half-Heusler ScPtSb in F-43m | r2SCAN | magnetization M: 0.00 μB per atom
Au1 S2 Tl1 in P4/mbm | HSE06 | magnetization M: 0.00 μB per atom
Ga2 Mo1 Ti3 in P-3m1 | r2SCAN | magnetization M: 0.00 μB per atom
defect chalcopyrite mercury gallium selenide in I-4 | r2SCAN+rVV10 | magnetization M: 0.00 μB per atom
F11 Li4 O1 V3 in P1 | r2SCAN+U | magnetization M: 0.00 μB per atom
Fe5Co6Si in Immm | r2SCAN | magnetization M: 2.11 μB per atom
Mn2Fe3Al3 in Cm | r2SCAN | magnetization M: 0.00 μB per atom
Th3Si2 in P4/mbm | r2SCAN | magnetization M: 0.00 μB per atom
yttrium disulfide in P21/c | r2SCAN | magnetization M: 0.00 μB per atom
Co1 Fe4 O8 Zn1 in R3m | HSE06 (remark: the magnetic order is undecided) | magnetization M: 0.93 μB per atom; vs experiment: Co0.5Zn0.5Fe2O4 (alloy, Fd-3m): saturation moment per atom 0.8286 μB (nanostructure, 4 K, VSM to 10 T)
Mg3SeS2 in Cc | r2SCAN | magnetization M: 0.00 μB per atom
scheelite-type dysprosium niobate | r2SCAN (remark: 4f moments left out) | magnetization M: 0.00 μB per atom
Ca1 Cl2 F2 Sr1 in P4/nmm | r2SCAN+rVV10 | magnetization M: 0.00 μB per atom
As1 Hf1 Pd1 in P-62m | r2SCAN | magnetization M: 0.00 μB per atom
O3 V1 Zn1 in C2/c | r2SCAN+U (remark: the magnetic order is undecided) | magnetization M: 0.20 μB per atom
Ca2 H6 Ru1 in Fm-3m | r2SCAN | magnetization M: 0.00 μB per atom
antifluorite potassium sulfide | r2SCAN+rVV10 | magnetization M: 0.00 μB per atom
Cd2Sn2As3N in C2 | r2SCAN | magnetization M: 0.00 μB per atom
Bi4MnFe3O12 in P1 | HSE06 | magnetization M: 0.05 μB per atom
Ti4H9 in I4/mmm | r2SCAN | magnetization M: 0.00 μB per atom
N2 Y3 in R-3m | r2SCAN (remark: the magnetic order is undecided) | magnetization M: 0.03 μB per atom
Ge1 Ni4 O8 Ti1 in F-43m | r2SCAN | magnetization M: 0.00 μB per atom
Co1 Fe1 in R-3m | r2SCAN | magnetization M: 2.37 μB per atom; vs experiment: Co1 Fe1 (CuZn type, Pm-3m): saturation moment per atom 2.35 μB (0 K, ordered state)
Fe4 Si2 Zr1 in Pnnm | r2SCAN | magnetization M: 1.33 μB per atom
Mg1 Na1 Sb1 in P4/nmm | r2SCAN | magnetization M: 0.00 μB per atom
Hf3 O1 Zr1 in Cm | r2SCAN | magnetization M: 0.00 μB per atom
Se4 Sn1 Zn2 in I-42m | r2SCAN | magnetization M: 0.00 μB per atom
Ti3Rh2Al in Fd-3m | r2SCAN | magnetization M: 0.00 μB per atom
Ge1 Mo1 O4 in I41md | r2SCAN+U | magnetization M: 0.33 μB per atom
Pt5In2Al in Pbam | r2SCAN | magnetization M: 0.00 μB per atom
O9 Ti2 V4 in P-1 | r2SCAN+U | magnetization M: 0.00 μB per atom
Au1 S2 Y1 in R-3m | HSE06 | magnetization M: 0.00 μB per atom